Computed values

The (101̄0) surface plane of trigonal Mn1 Ni1 Te2 [No. 164] (14.1 Å thick) was studied in PBE, where its work function Φ equals 4.71 eV.

Within rev-vdW-DF2, a free-standing 2D crystal of monoclinic ordered Hf₀.₅Ti₀.₅SeTe [No. 6] (1-layer-thick film) (remark: doubtful) is found to have a work function Φ of 5.11 eV.

Within SevenNet-0 (machine-learned potential), monoclinic ordered Sn₀.₇₅Ge₀.₂₅F₂ [No. 5] is found to have a bulk modulus B_0 of 7 GPa.

The (100) surface plane of tetragonal Nb1 O4 Ti1 [No. 119] (3.9 Å thick) was studied in LDA, where its work function Φ equals 4.25 eV.

Within PBE, cubic Co1 Ru2 Sn1 [No. 225] is found to have a lattice parameter along the a axis of 6.195 Å, a density of 10.61 g/cm^3, an average nearest-neighbor distance of 2.682 Å and a minimum distance between any two atoms of 2.682 Å.

Within rev-vdW-DF2, a free-standing 2D crystal of monoclinic ordered Hf₀.₅Ti₀.₅SSe [No. 6] (layer count 2) (remark: doubtful) is found to have a N(E) within ~0.2 eV of E_F of 0.119 states/eV per atom.

A free-standing 2D crystal of monoclinic Br6 Mg2 Sn1 [No. 12] (layer count 2) was studied in PBE+D3(BJ), where its EA equals 3.45 eV.

The (110) surface plane of cadmium telluride (CdTe) (13.6 Å thick) was studied in HSE06@PBE, where its ionization energy equals 5.60 eV. Experimentally, the (110) surface of CdTe (F-43m) has an ionisation energy of 5.8 eV ((110) face).

monoclinic ordered Sn₀.₂Ge₀.₈ [No. 8] was studied in PBE, where its lattice parameter along the a axis equals 7.309 Å, its b equals 4.218 Å and its c lattice constant equals 17.30 Å.

Within HSE06@PBE, a sheet of 10H-PbI2 [P3m1] (3 layers) is found to have a calculated direct band gap of 3.011 eV. Experimentally, PbI2 (R-3m) has a band gap of 2.98 eV (film, 1 layer, scanning tunnelling spectroscopy).

The (010) surface plane of monoclinic C1 Ge1 Si2 [No. 8] (8.5 Å thick) was studied in PBEsol, where its surface energy per unit area equals 1.11 J m⁻².

A neutral Se monovacancy (site 2 of 2) in monoclinic Cd6 S3 Se2 Te1 [No. 8] (36-atom supercell, elemental reference states) was studied in PET-OMat-S+D3(BJ) (machine-learned potential), where its E_f equals 2.73 eV.

Within PBEsol, cubic ordered Al₀.₇₅Ga₀.₂₅As [No. 215] is found to have a harmonic average of the effective mass of holes over crystal directions of 0.195 m₀.

A free-standing 2D crystal of alpha-germanium monoselenide [No. 62] (layer count 3) was studied in LDA (remark: doubtful), where its energy of cleavage equals 0.41 J m⁻².

The (112̄0) surface plane of trigonal ordered Cd₀.₅Hg₀.₅Te [No. 156] (11.5 Å thick) was studied in PBE (remark: doubtful: it includes the strain energy of another functional's geometry), where its surface energy per unit area equals 0.13 J m⁻².

germanium (Ge) was studied in GFN1-xTB (tight binding), where its average volume per atom equals 24.4 Å³/atom. Experimentally, Ge (Fd-3m) has a volume of 22.64 Å³/atom (298 K, diffraction).

The (100) surface plane of monoclinic tungsten diphosphide (11.1 Å thick) was studied in PBE, where its calculated band gap equals 0.00 eV. In experiments on bulk WP2 (Cmc21), the band gap is 0 eV (a metal, no gap).

indium(III) phosphide (InP) was studied in PET-MAD-S 1.6 (machine-learned potential), where its average volume per atom equals 25.7 Å³/atom. Experiment gives it a volume of 25.27 Å³/atom (diffraction).

A neutral Bi monovacancy in tetragonal Bi₂Pd ((001) biaxial strain ε = -1.2%, 27-atom cell, Bi-rich limit) was studied in r2SCAN+SOC (remark: doubtful: it includes the strain energy of another functional's geometry), where its E_f equals -0.35 eV.

monoclinic ordered Mg₀.₂₅Zn₀.₅Cd₀.₂₅O [No. 6] was studied in PBE (remark: doubtful: it includes the strain energy of another functional's geometry), where its ΔE_mix vs. Amm2 MgZn₃O₄ and Amm2 MgCd₃O₄ equals 23.75 meV atom⁻¹.

Mg incorporated on the Si sublattice (next to 4 Si) in tetragonal C1 Ge2 Si5 [No. 82] (site fraction 1/20) was studied in WC (remark: doubtful: it includes the strain energy of another functional's geometry), where its ΔE_sub equals 2.31 eV.

monoclinic ordered LiAlSe₁.₅S₀.₅ [No. 6] was studied in PBE, where its electron effective mass equals 0.20 m₀.

Ta incorporated on the Ir sublattice (site 1 of 2) in orthorhombic Ir3 O8 Ru1 [No. 65] (site fraction 1/6) was studied in r2SCAN, where its N(E) within ~0.4 eV of E_F equals 0.418 states/eV per atom.

Within PBE, monoclinic Ir4 Ni1 Pd1 Pt2 Si8 [No. 8] (remark: doubtful: it includes the strain energy of another functional's geometry) is found to have a ΔE_mix vs. Pm Ir₂PtPdSi₄ and Pm Ir₂PtNiSi₄ of 0.996 meV atom⁻¹.